Task: estimate the DFT (PBE) result for Ti2CN in P4/mmm (-1.6% uniaxial strain along [100]).
Answer: volume 9.8 Å³/atom

Q: What does optB88-vdW give for bcc Li?
A: The volume is 19.8 Å³/atom.
Experiment gives it a volume of 21.05 Å³/atom (20 K, diffraction).

Task: estimate the GFN1-xTB (tight binding) result for orthorhombic W₃VS₈ in Imm2, no. 44 (uniaxially strained by +0.5% along [100]).
Answer: volume 16.6 Å³/atom

Q: What does DFT (PBEsol) give for cubic NbC?
A: The volume is 11.0 Å³/atom.
In experiments on it, the volume is 11.16 Å³/atom (diffraction).